r²SCAN+D4 predicts that Ge has a theoretical minimum vertical gap between the valence and conduction bands of 0.46 eV.
HSEsol predicts that orthorhombic GeSe has an atomic volume of 22.5 Å3/atom. In experiments on it, the volume is 22.91 Å³/atom (diffraction).
HSE06+D3 predicts that TiCu2Rb2S4 in P42/mcm has an atomic volume of 21.8 Å3/atom. When it is measured, the volume is 22.95 Å³/atom (153 K, diffraction).
optB86b-vdW gives rock-salt YN a lattice constant a of 4.881 Å. When it is measured, a = 4.894 Å (powder).